Computed values

LiCd4Bi3 (R-3m)
functional: DFT-r2SCAN
calculated energy band gap: 0.0 eV

Na₂GeO₂Te (P2₁)
functional: DFT-r2SCAN
calculated energy band gap: 2.1 eV

Ba2VH6 (Fm-3m)
functional: DFT-r2SCAN
calculated energy band gap: 1.9 eV

Cs3GaTe3 (P-62m)
functional: DFT-r2SCAN
calculated energy band gap: 2.2 eV

KCuSe (P-6m2)
functional: DFT-HSE06
calculated energy band gap: 1.3 eV

Li₇Mg₃Si₂ (P-3m1)
functional: DFT-HSE06
calculated energy band gap: 0.0 eV

SrMgF4 (Cmc21)
functional: PBE0
calculated energy band gap: 9.8 eV

copper indium sulfide (Pna2₁)
functional: DFT-HSE06
calculated energy band gap: 1.2 eV
experimental value: CuInS2 (chalcopyrite, I-42d): band gap 1.5 eV

Ca₂BN₂Cl (R-3m)
functional: r2SCANh
calculated energy band gap: 4.2 eV
experimental value: Ca2BN2Cl (Pnma): band gap 3.99 eV (powder, diffuse reflectance)

LuAP perovskite
functional: DFT-HSE06
calculated energy band gap: 7.8 eV

lithium chlorate (P1)
functional: DFT-HSE06
calculated energy band gap: 5.0 eV

zirconium titanate (P2/c)
functional: r2SCAN+rVV10
calculated energy band gap: 3.5 eV
experimental value: ZrTiO4 (alloy, Pbcn): band gap 3.65 eV (diffuse reflectance at room temperature)

RbLuHfO₄ (Pnma)
functional: HSEsol
calculated energy band gap: 5.5 eV

Ba₂YBiO₆ (I4/m)
functional: DFT-r2SCAN
calculated energy band gap: 2.7 eV

Cs₄BiSbCl₁₂ (R3m)
functional: r2SCAN+rVV10
calculated energy band gap: 0.2 eV

Rb₂ZnTe₂ (Ibam)
functional: DFT-HSE06
calculated energy band gap: 2.9 eV

CsYF₃ (Pm-3m)
functional: DFT-r2SCAN
calculated energy band gap: 0.0 eV

B-type holmium(III) oxide
functional: DFT-HSE06
remark: 4f levels left out
calculated energy band gap: 5.7 eV
experimental value: Ho2O3 (Ia-3): band gap 5.3 eV

Lu₃AlO₆ (R-3)
functional: DFT-HSE06
calculated energy band gap: 6.1 eV

lithium tetrahydroberyllate (R-3)
functional: DD-RSH-CAM
calculated energy band gap: 7.5 eV

lutetium oxyiodide (P4/nmm)
functional: DFT-HSE06
calculated energy band gap: 4.2 eV

Pt₂HfAl (P6₃/mmc)
functional: DFT-r2SCAN
calculated energy band gap: 0.0 eV

K₃BAs₂ (Immm)
functional: DFT-r2SCAN
calculated energy band gap: 1.7 eV

CuInCl4 (P-42c)
functional: DFT-HSE06
calculated energy band gap: 2.9 eV

BiNi₅Te₃ (Fm-3m)
functional: DFT-PBEsol
calculated energy band gap: 0.0 eV

thallium oxyfluoride (Pmn2₁)
functional: DFT-HSE06
calculated energy band gap: 0.8 eV

RbCdIn₂P₃ (P4₂/mmc)
functional: DFT-HSE06
calculated energy band gap: 0.8 eV

Ni3Fe2GeO8 (R-3m)
functional: r2SCAN+U
calculated energy band gap: 2.1 eV

Ac₂MgS₄ (I-42d)
functional: DFT-HSE06
calculated energy band gap: 3.0 eV

MnFe₂S₄ (R3m)
functional: r2SCAN+rVV10
calculated energy band gap: 0.0 eV

CsCdAuO₂ (Cmme)
functional: DFT-HSE06
calculated energy band gap: 2.5 eV

NaMnSnS₄ (P2/m)
functional: DFT-PBE
calculated energy band gap: 0.0 eV